We ran GGA-PBEsol on rhombohedral Al5P2AsSb2 (R3m) and found that its volume per atom is 24.3 Å^3/atom. We ran r²SCAN on Au substituting for Pd (next to 6 Pd, 1 Pt and 5 Sb) in PtPd3Sb (C2/m) (1 in 18) and found that its mean density of states in a window of roughly ±0.4 eV centred on EF is 0.585 states/eV per atom. We ran HSE06 on triclinic AgCu3In (P-1) and found that its mean density of states in a window of roughly ±0.2 eV centred on EF is 0.225 states/eV per atom. We ran MS2 on CuCoS2 (P21/m) (remark: doubtful: it includes the strain energy of another functional's geometry) and found that its formation energy per atom is -0.45 eV per atom. We ran GGA-PBEsol on Zr2ZnIn (P4/mmm) and found that its elastic Debye temperature θD is 302.1 K. When hexagonal Ti4AuC2Sb (P-6m2) is calculated with r²SCAN, the volume per atom is 14.4 Å^3/atom. When orthorhombic Mg2Cd3STe4 (Imm2) is calculated with SevenNet-0 (machine-learned potential), the incompressibility is 36 GPa. When the (0001) surface of MgAg3In3 (R-3) (11.1 Å film) is calculated with GGA-PBEsol, the work function is 4.19 eV. When Mn substituting for In (Mn_In) in wurtzite indium nitride (P63mc) (4.17% Mn-doped) is calculated with OFR2 (remark: doubtful: the moment doesn't fit the electron count, so bands are partly filled on this k-mesh), the net magnetic moment of the simulation cell (spin only) is 3.75 μ_B and the largest local magnetic moment (spin contribution) is 3.319 μ_B. When a rhombohedral copper chromium disulfide(11-20) slab (R3m) (6.9 Å thin film) is calculated with AM05, the work function is 4.73 eV. When Pb substituting for Ge (Pb_Ge) in tetragonal Hf2Ge (I4/mcm) (1-in-8 replacement) is calculated with r2SCAN+SOC, the mean density of states in a window of roughly ±0.4 eV centred on EF is 0.391 states/eV per atom. We ran r2SCAN+SOC on a neutral Hf vacancy (16-fold site) in Hf4SiC2 (P21/m) (28-atom cell) and found that its mean density of states in a window of roughly ±0.4 eV centred on EF is 0.418 states/eV per atom. We ran r²SCAN on orthorhombic Co7Pd3Ni2 (Amm2) and found that its mean density of states in a window of roughly ±0.4 eV centred on EF is 0.895 states/eV per atom, its spin polarisation near the Fermi level is -69.88 % and its largest local magnetic moment (spin contribution) is 2.029 μ_B. We ran GGA-PBEsol on the (100) surface of AgSn5 (Cmmm) (5.0 Å film) and found that its calculated band gap Eg is 0.00 eV. We ran mBEEF on a tetragonal PtPd3(100) slab (I4/mmm) (3.9 Å thin film) and found that its work function is 5.14 eV. When a tetragonal Sc3SnO(100) slab (P4/mbm) (9.2 Å thin film) is calculated with optB88-vdW, the mean density of states in a window of roughly ±0.2 eV centred on EF is 1.239 states/eV per atom. When orthorhombic Hf2BN (Cmcm) is calculated with r²SCAN, the formation energy per atom is -1.34 eV per atom. We ran r²SCAN on the (110) surface of CuSnSb2 (I-42d) (4.3 Å film) and found that its work function is 4.67 eV. We ran HSE06 on a monoclinic Rb2TcBr2I4(110) slab (C2/m) (12.3 Å thin film) and found that its calculated band gap Eg is 0.00 eV. We ran r2SCAN+D3(BJ) on a sheet of SiS (Cmc21) (4 layers) and found that its cleaving energy is 0.27 J m-2. We ran GGA-PBEsol on an orthorhombic GaAlNP(110) slab (Pmc21) (9.1 Å thin film) and found that its E_surf is 0.78 J m-2. When a neutral Se vacancy defect (Vac_Se) (site 2 of 2) in trigonal Hf5S8Se2 (P3m1) (45-site supercell) is calculated with r2SCAN+D3(BJ)-ATM, the calculated widest band gap in the vicinity of the Fermi level is 0.424 eV and the calculated highest occupied to lowest unoccupied eigenvalue gap is 0.000 eV. As measured, undoped HfS1.6Se0.4 (alloy, P-3m1) has a band gap of 1.73 eV (300 K, optical absorption edge). When In substituting for Ga in MgHfRhGa (F-43m) (1 in 8) is calculated with r2SCAN+SOC, the substitution energy E_sub is 0.63 eV. When rhombohedral Zr8C4N (R-3m) is calculated with GGA-PBEsol (remark: doubtful: the average over energy may be far from the value at the Fermi level itself, and can even change the other way), the mean density of states in a window of roughly ±0.4 eV centred on EF is 0.399 states/eV per atom. We ran r2SCAN+D3(BJ) on orthorhombic Cd3HgO4 (Pmmm) and found that its mass density is 9.341 g cm⁻³, its average nearest-neighbor distance is 2.349 Å, its unit cell dimension a is 3.361 Å, its length of lattice vector b is 4.725 Å, its cell parameter along the c axis is 6.738 Å and its mean nearest-neighbour (NN) distance of mercury for a coordination number of 2 is 2.362 Å. We ran HSE06 on a neutral In-on-Sn antisite (In_Sn) in tetragonal In2SnTe (I-42d) (32-site supercell) (remark: doubtful) and found that its net magnetic moment of the simulation cell (spin only) is 1 μ_B. When a tetragonal InSn2(001) slab (I4/mmm) (7.4 Å thin film) is calculated with LDA+SOC (remark: doubtful: it includes the strain energy of another functional's geometry), the E_surf is 0.57 J m-2. We ran PBEsol+SOC on KLiMgO2 (C2/m) and found that its calculated widest band gap in the vicinity of the Fermi level is 3.474 eV and its calculated highest occupied to lowest unoccupied eigenvalue gap is 3.474 eV. When Pb substituting for Al (Pb_Al) in tetragonal Pt3Al (P4/mbm) (1-in-8 replacement) is calculated with GGA-PBEsol, the substitution energy E_sub is 2.79 eV. We ran r2SCAN+SOC on tetragonal CaLaCo4P4 (P4/mmm) and found that its mean density of states in a window of roughly ±0.2 eV centred on EF is 0.503 states/eV per atom, its largest local magnetic moment (spin contribution) is 0.745 μ_B and its maximum on-site orbital magnetic moment (absolute value) is 0.020 μ_B. We ran r²SCAN on a (001) film of Ag4Cu5 (about 12 Å thick ({531} on the underlying cubic axes), with Al for the outermost Ag) and found that its calculated band gap Eg is 0.00 eV. When cubic EuPt2 (Fd-3m) is calculated with mBEEF, the calculated band gap Eg is 0.00 eV.